DFT results

We ran DFT (LDA) on Y3SbBi2 (P-3m1) and found that its density of states within about 0.2 eV of the Fermi energy is 0.154 states/eV per atom.

When Mg4PtCu (I422) is calculated with hybrid DFT (HSE06) (remark: doubtful), the density of states within about 0.2 eV of the Fermi energy is 0.394 states/eV per atom.

When Hf3S2Se3Te (P3m1, No. 156) ((0001) in-plane biaxial strain of -2.4%, no out-of-plane cell relaxation) is calculated with TASK, the density of states within about 0.2 eV of the Fermi energy is 0.148 states/eV per atom.

We ran hybrid DFT (HSE06) on CdSn3TeSSe2 (Amm2, No. 38) (keeping the CdZn3TeSSe2 lattice) and found that its density of states within about 0.2 eV of the Fermi energy is 0.247 states/eV per atom.

When IrRu7 (Fm-3m, No. 225) (keeping the IrPt7 lattice) is calculated with r2SCAN+SOC, the density of states within about 0.2 eV of the Fermi energy is 1.137 states/eV per atom.

We ran DFT (PBEsol) on LaZrCo2Sn2 (P-3m1, No. 164) and found that its density of states within about 0.2 eV of the Fermi energy is 0.579 states/eV per atom, its Hill shear modulus is 57.16 GPa, its aggregate Young's modulus Y (VRH) is 144.0 GPa, its elastic constant C11 is 203.7 GPa, its elastic constant C12 is 71.46 GPa and its elastic constant C13 is 61.21 GPa.

When Y3Ni2Au (P4/mmm) (on the lattice of Y3Ni2Cu) is calculated with hybrid DFT (HSE06), the density of states within about 0.2 eV of the Fermi energy is 0.523 states/eV per atom.

We ran rVV10 on hexagonal Sb2Te (P-3m1, No. 164) ((10-10) in-plane biaxial strain of +1.5%, no out-of-plane cell relaxation) and found that its density of states within about 0.2 eV of the Fermi energy is 0.061 states/eV per atom, its strain-induced change in total energy is 3.690 meV atom⁻¹ and its direction-averaged in-plane stress σ_ip (positive for tension) is 1.119 GPa.

We ran DFT (PBEsol) on CaAg2SiSe4 (I-42m) and found that its density of states within about 0.2 eV of the Fermi energy is 0.024 states/eV per atom.

We ran LDA (VWN) on MoIrGe (F-43m, No. 216) and found that its density of states within about 0.2 eV of the Fermi energy is 0.791 states/eV per atom and its avg. Fermi velocity v_F is 3.539 10⁵ m/s.

We ran DFT (PBEsol) on Tl (P63/mmc, No. 194) and found that its density of states within about 0.2 eV of the Fermi energy is 0.409 states/eV per atom, its avg. Fermi velocity v_F is 11.65 10⁵ m/s, its Hill shear modulus is 6.32 GPa, its aggregate Young's modulus Y (VRH) is 17.91 GPa, its elastic constant C11 is 39.85 GPa and its elastic constant C12 is 34.21 GPa. When Tl (P63/mmc) is measured, the shear modulus is 2.71 GPa, the Young's modulus is 8 GPa (hcp), the C11 is 40.8 GPa (single crystal, 300 K, ultrasonic pulse-echo) and the C12 is 35.4 GPa (alpha, hcp, single crystal, 295 K, adiabatic).

We ran DFT (r2SCAN) on Ba2N2I (C2/c, No. 15) (keeping the Ba2N2Br lattice) and found that its density of states within about 0.2 eV of the Fermi energy is 0.430 states/eV per atom.